DFT results

orthorhombic NbW2RuO8 (Cmmm) (at 12 GPa) was studied in GGA-PBE, where its theoretical electronic band gap equals 0.00 eV.

ScGaP2O8 (P-4) (-1% biaxial strain in the (001) plane) was studied in r²SCAN, where its theoretical electronic band gap equals 5.72 eV.

orthorhombic ZnCd2Te3 (Imm2) (-2% biaxial strain in the (010) plane) was studied in HSE06@PBE, where its theoretical electronic band gap equals 1.57 eV.

anatase (titanium(IV) oxide) was studied in GW (G0W0 from PBEsol), where its theoretical electronic band gap equals 3.68 eV. When TiO2 (I41/amd) is measured, the band gap is 3.2 eV (anatase, bulk).

Within optB88-vdW, orthorhombic Mo2STe3 (Imm2) (+1% biaxial strain in the (010) plane) is found to have a theoretical electronic band gap of 0.27 eV.

cubic zirconium(IV) silicate (F-43m) was studied in B3LYP, where its theoretical electronic band gap equals 6.64 eV. In experiments on ZrSiO4 (phase not stated), the band gap is 6.5 eV (approximate).

Within HSE06@PBE, orthorhombic SiGeO4 (Cmmm) (-2.25% biaxial strain in the (001) plane, other dimensions held) is found to have a theoretical electronic band gap of 5.68 eV.

Within HSE, rhombohedral AlScY2N4 (R-3m) (+1.5% biaxial strain in the (10-10) plane) is found to have a theoretical electronic band gap of 1.33 eV.

tetragonal ZnLaPO (P4/nmm) (+1% biaxial strain in the (100) plane) was studied in r²SCAN, where its theoretical electronic band gap equals 0.90 eV. In experiments on unstrained ZnLaPO (P4/nmm), the band gap is 1.5 eV (approximate).

monoclinic hafnium titanate (Pc) was studied in LDA, where its theoretical electronic band gap equals 2.86 eV. Measurements on HfTiO4 (orthorhombic, Pbcn) find an optical gap of 3.42 eV (film, annealed, indirect allowed transition, XPS Hf:Ti 0.38:0.62, optical absorption).

Within LAK, TaNbW2Al12 (Pmmm) is found to have a theoretical electronic band gap of 0.00 eV.

Within PBE0@PBE, orthorhombic AlGa3P3As (Amm2) (+1.2% uniaxial strain along [100]) is found to have a theoretical electronic band gap of 2.66 eV.

monoclinic Ge2Sb2S5 (Cm) was studied in GGA-PBE (remark: doubtful), where its theoretical electronic band gap equals 0.43 eV.

tetragonal magnesium metastannate (P4mm) was studied in GW (G0W0 from PBE), where its theoretical electronic band gap equals 2.84 eV. Experiment gives MgSnO3 (phase not stated) an optical gap of 3.38 eV (film, direct allowed, spray-deposited from 1:1 Mg:Sn solution, annealed at 500 C, Tauc plot).

tetragonal ZrHfGe2O8 (I-4) was studied in HSE06@PBE, where its theoretical electronic band gap equals 6.09 eV.

Within GGA-PBEsol, Y2Mg3Zn5 (Amm2) is found to have a theoretical electronic band gap of 0.00 eV.

rhombohedral lead niobate (R3) was studied in HSE06@PBE, where its theoretical electronic band gap equals 4.55 eV.

LuO2 (P4/nmm) was studied in r²SCAN, where its theoretical electronic band gap equals 0.00 eV.

HgO (P3221) (+1.5% biaxial strain in the (0001) plane) was studied in GW (G0W0 from PBE), where its theoretical electronic band gap equals 2.23 eV. In the lab, unstrained HgO (Pnma) shows a band gap of 2.19 eV (powder, photoconductivity).

trigonal barium dichloride (P-3m1) was studied in GGA-PBE, where its theoretical electronic band gap equals 5.03 eV.

Within PBE0@PBE, monoclinic SnCSi2O8 (C2) (at 4 GPa) is found to have a theoretical electronic band gap of 5.57 eV.

triclinic AgLuAs4O12 (P-1) was studied in vdW-DF-C09, where its theoretical electronic band gap equals 0.57 eV.

PbSiS3 (R3c) (+2% uniaxial strain along [0001]) was studied in HSE, where its theoretical electronic band gap equals 2.17 eV.

Within HSE, WZ gallium monoarsenide is found to have a theoretical electronic band gap of 1.03 eV. Experimentally, GaAs (phase not stated) has a band gap of 1.42 eV (approximate, undoped).